{"compound": "samarium", "space_group": "R-3m, #166", "measured": "ordered moment = 0.1 μB (rhombohedral, for Sm)", "method": "PBE", "average DOS within approximately ±0.2 eV of the Fermi level [states/eV per atom]": 6.944, "Fermi-surface average of v_F [10⁵ m/s]": 0.641, "spin polarization ratio near the Fermi energy [%]": 82.77, "highest spin magnetic moment among all atomic sites [μB]": 5.703}
{"compound": "Sc3C2F", "space_group": "P-3m1, #164", "system": "(11-20) facet, film thickness 6.6 Å", "method": "PBEsol", "average nearest-neighbor distance [Å]": 2.115, "extent of the slab's atomic coordinates along the surface normal [Å]": 4.735, "separation of the closest pair of atoms [Å]": 2.057}
{"compound": "BiSbS2I2", "space_group": "Pmn2_1, #31", "system": "two-dimensional structure, 1 monolayer", "method": "PBE+D3", "electron affinity [eV]": 4.11}
{"compound": "Hf2CN", "space_group": "R-3m", "system": "(11-20) surface, 4.8 Å film", "method": "PBE", "average DOS within approximately ±0.2 eV of the Fermi level [states/eV per atom]": 0.441}
{"compound": "ordered Sn1.5Ge0.5SiN4", "space_group": "Pm, #6", "system": "neutral N monovacancy (V_{N}) (site 4 of 8), 28-atom host supercell", "method": "r2SCAN", "remark": "doubtful", "computed widest gap in the density of states around E_F [eV]": 1.503}
{"compound": "ordered Ga0.75Al0.25N", "space_group": "C2/m, #12", "system": "(010) facet, film thickness 6.0 Å", "method": "r2SCAN+D4", "electron affinity [eV]": 4.76}
{"compound": "ordered Ba0.5Sr1.5S3", "space_group": "Imm2, #44", "method": "r2SCAN", "remark": "doubtful", "orientationally averaged effective hole mass (harmonic average) [m_e]": 1.082}
{"compound": "Ba2ScTaO6", "space_group": "Amm2, #38", "system": "N at the O position (N_{O}) (next to 2 Ta), 1 out of 18", "measured": "undoped Ba2ScTaO6 (Fm-3m): band gap = 4.66 eV (powder, diffuse reflectance)", "method": "HSEsol", "computed widest gap in the density of states around E_F [eV]": 1.741, "computed energy separation between the highest filled and lowest empty states [eV]": 0.411, "total spin moment m_s of the cell [μB]": 0.999, "highest spin magnetic moment among all atomic sites [μB]": 0.452}
{"compound": "Co2Pd", "space_group": "Immm, #71", "method": "vdW-DF", "net magnetization [μB/atom]": 1.25}
{"compound": "Ru3Sb", "space_group": "Pm-3m, #221", "system": "(111) facet, film thickness 6.8 Å", "method": "PBEsol", "average nearest-neighbor distance [Å]": 2.670, "extent of the slab's atomic coordinates along the surface normal [Å]": 4.656, "separation of the closest pair of atoms [Å]": 2.648}
{"compound": "ordered HfSTe0.75Se0.25", "system": "two-dimensional structure", "method": "r2SCAN", "electron affinity [eV]": 5.04}
{"compound": "Si3Ge2Sn", "space_group": "P3m1, #156", "system": "(11-20) facet, 8.1 Å slab, dangling bonds saturated with H", "method": "PBE", "electron affinity [eV]": 3.37}
{"compound": "HfSnS2Se2", "space_group": "Pm, #6", "system": "two-dimensional structure, 2-layer-thick film", "method": "PBE+D3(BJ)", "remark": "doubtful", "vacuum work function [eV]": 5.81}
{"compound": "Ta2Mo2O11", "space_group": "R-3m", "system": "sheet, 1 layer", "method": "PBE", "remark": "doubtful: it includes the strain energy of another functional's geometry", "formation energy [eV/atom]": -2.38}
{"compound": "platinum silicide", "system": "thin (100)-oriented layer, approximately 11 Å thick, with Ge on the outermost Si sites", "method": "PBE", "vacuum work function [eV]": 4.62}
{"compound": "HfW2GeO8", "space_group": "Immm", "method": "vdW-DF-cx", "average DOS within approximately ±0.4 eV of the Fermi level [states/eV per atom]": 0.308}
{"compound": "AlVSe2Te2", "space_group": "Pm, #6", "system": "two-dimensional structure, 1 monolayer", "method": "PBE+D3(BJ)", "average nearest-neighbor distance [Å]": 2.556, "vertical height h between the lowest and highest atoms [Å]": 3.368, "lattice parameter along the a axis [Å]": 3.326, "unit cell dimension b [Å]": 6.558}
{"compound": "YbSi", "space_group": "Cmcm, #63", "system": "(001) facet, film thickness 7.7 Å", "method": "r2SCAN+rVV10", "average DOS within approximately ±0.2 eV of the Fermi level [states/eV per atom]": 0.541}
{"compound": "CsRbFCl", "space_group": "P4mm, #99", "system": "(110) facet, film thickness 12.6 Å", "method": "PBE", "electron affinity [eV]": 1.17}
{"compound": "ordered In0.5Ga0.5Sb", "space_group": "P3m1, #156", "system": "(11-20) facet, film thickness 8.9 Å", "method": "PBEsol", "valence band maximum below the vacuum level [eV]": 4.79}
{"compound": "rocksalt hafnium mononitride", "system": "(001) facet, film thickness 6.8 Å", "method": "PBE", "γ_surf [J/m²]": 1.45}
{"compound": "full-Heusler MnNi2Sb", "method": "PBE", "average DOS within approximately ±0.2 eV of the Fermi level [states/eV per atom]": 0.540, "Fermi-surface average of v_F [10⁵ m/s]": 4.609, "spin polarization ratio near the Fermi energy [%]": -9.58, "highest spin magnetic moment among all atomic sites [μB]": 3.473}
{"compound": "ordered ScIn0.5Al0.5O3", "space_group": "R3, #146", "system": "neutral In monovacancy (V_{In}), 40-atom host supercell", "method": "r2SCAN", "total spin moment m_s of the cell [μB]": 2.999, "highest spin magnetic moment among all atomic sites [μB]": 0.553}
{"compound": "V2Al5", "space_group": "P4/mbm, #127", "system": "(100) facet, film thickness 9.0 Å", "method": "revPBE", "vacuum work function [eV]": 3.79}
{"compound": "BiSb3Se2Te4", "space_group": "Pm, #6", "system": "two-dimensional structure, 1 monolayer", "method": "PET-OMAD-S+D3(BJ) (machine-learned potential)", "formation energy [eV/atom]": -0.08}
{"compound": "PbSi3Ge4", "space_group": "Pm", "method": "MS2", "computed energy separation between the highest filled and lowest empty states [eV]": 0.000}
{"compound": "ordered Hf0.5Ti0.5N", "space_group": "P-3m1, #164", "system": "(10-10) facet, film thickness 10.7 Å", "method": "PBE", "computed E_gap [eV]": 0.00}
{"compound": "ordered In0.5Ga0.5S0.5Se0.5", "space_group": "P3m1, #156", "system": "two-dimensional structure, 4-layer-thick film", "method": "PBE+D3(BJ)", "remark": "doubtful", "valence band maximum below the vacuum level [eV]": 6.06}
{"compound": "WTi3Si4", "space_group": "Pmm2, #25", "method": "r2SCAN", "average DOS within approximately ±0.4 eV of the Fermi level [states/eV per atom]": 0.500}
{"compound": "Ge5C3", "space_group": "P-43m, #215", "method": "LDA", "G_VRH [GPa]": 98.87, "Young's modulus E in the Hill approximation [GPa]": 241.8, "maximum zone-centre phonon frequency ω_max of the modelled cell [cm-1]": 619.6, "ΔE_mix vs. Fd-3m C and Fd-3m Ge [meV per atom]": 611.0, "Poisson's ratio ν_H in the Hill approximation": 0.223, "theoretical Vickers hardness (H_v, empirical model) [GPa]": 14.93}
{"compound": "HfNbN2", "space_group": "P-6m2", "method": "PBEsol", "average DOS within approximately ±0.4 eV of the Fermi level [states/eV per atom]": 0.348}
{"compound": "NaCl-type silver(I) iodide", "measured": "AgI (P6mm): volume = 34.45 Å³/atom (diffraction)", "method": "vdW-DF2", "cell volume per atom [Å³ per atom]": 32.9}